Calculated properties

TiPd2 in I4/mmm, +3% uniaxial strain along [100]; hybrid DFT (HSE06); density of states within about 0.2 eV of the Fermi level: 0.362 states/eV per atom; mean Fermi velocity: 4.810 10⁵ m/s; uniaxial stress, positive in tension: -1.100 GPa
SrV2O6 in C2/m, +2.4% biaxial strain in the (010) plane; CHGNet 0.3.0+D3(BJ) (machine-learned potential); volume: 14 Å³/atom; vs lab value: unstrained SrV2O6 (Pnma): volume 12.49 Å³/atom (diffraction)